Task: estimate the DFT-r2SCAN result for the potassium copper zinc telluride KCuZnTe2 (I-4m2).
Answer: formation energy from the elements -0.63 eV per atom

Task: estimate the DFT-r2SCAN result for the zinc nickel oxide Zn2NiO4 (Cmmm).
Answer: formation energy from the elements -1.18 eV per atom

Q: What does DFT-HSE06 give for the lutetium bismuth oxide LuBi3O6 (R-3)?
A: The formation energy from the elements is -1.69 eV per atom.

Task: estimate the r²SCAN+rVV10 result for SrY4Ga5 (Cmcm).
Answer: formation energy from the elements -0.70 eV per atom

Q: What does DFT-r2SCAN give for Ga5Y17EuSiO36 (Cm)?
A: The formation energy from the elements is -3.45 eV per atom.

Q: What does DFT-r2SCAN give for Sr5NiPd2Zn2 (Cmcm)?
A: The formation energy from the elements is -0.35 eV per atom.

Task: estimate the DFT-r2SCAN result for K2InNbO5 (Ima2).
Answer: formation energy from the elements -2.23 eV per atom

Q: What does DFT-r2SCAN give for the ruthenium tantalum oxide RuTa2O6 (P42/mnm)?
A: The formation energy from the elements is -2.53 eV per atom.

Task: estimate the r²SCAN+rVV10 result for the potassium sodium fluoride KNaF2 (P63/mmc).
Answer: formation energy from the elements -2.93 eV per atom

Task: estimate the DFT-r2SCAN result for L21 FeCo2Ge.
Answer: formation energy from the elements -0.21 eV per atom
Measurements on it find a formation enthalpy of -0.1202 eV/atom (powder, 298 K, high-temperature direct synthesis calorimetry).

Task: estimate the DFT-r2SCAN result for Re2Ca2TlRbO10 (P4/nmm).
Answer: formation energy from the elements -2.21 eV per atom

Q: What does DFT-r2SCAN give for Ta2MnCu3Rb6Se4S8 (Fddd)?
A: The formation energy from the elements is -1.12 eV per atom.

Q: What does r²SCANh give for the lead zirconium oxide PbZrO4 (P2/c)?
A: The formation energy from the elements is -2.32 eV per atom.

Task: estimate the r²SCAN+rVV10 result for Cu(N2)(AsF6) (P212121) (no spin).
Answer: formation energy from the elements -1.68 eV per atom

Task: estimate the r²SCAN+rVV10 result for the strontium beryllium silicide Sr2BeSi (P63/mmc).
Answer: formation energy from the elements -0.28 eV per atom

Q: What does DFT-r2SCAN give for the barium scandium sulfide BaSc31S32 (P4mm)?
A: The formation energy from the elements is -2.08 eV per atom.

Task: estimate the DFT-PBEsol result for Ti2Nb3S4 (C2/m).
Answer: formation energy from the elements -1.20 eV per atom

Q: What does DFT (LDA) give for the strontium magnesium silicide Sr5Mg24Si18 (Cmmm)?
A: The formation energy from the elements is -0.25 eV per atom.

Task: estimate the DFT-r2SCAN result for Sc2SiAs (Cmcm).
Answer: formation energy from the elements -1.20 eV per atom

Q: What does r²SCAN+U give for monoclinic double perovskite strontium cobalt tungstate?
A: The formation energy from the elements is -2.63 eV per atom.

Q: What does DFT-r2SCAN give for Cs5Mo4AsO16 (P-1) (no spin)?
A: The formation energy from the elements is -2.14 eV per atom.

Task: estimate the r²SCAN+rVV10 result for Sc2Te3 (C2/m).
Answer: formation energy from the elements -1.39 eV per atom

Q: What does DFT-r2SCAN give for the magnesium indium nitride MgIn2N2 (R-3m)?
A: The formation energy from the elements is -0.35 eV per atom.

Task: estimate the r²SCAN+rVV10 result for GeNb2Te2Se2 (P21/c).
Answer: formation energy from the elements -0.68 eV per atom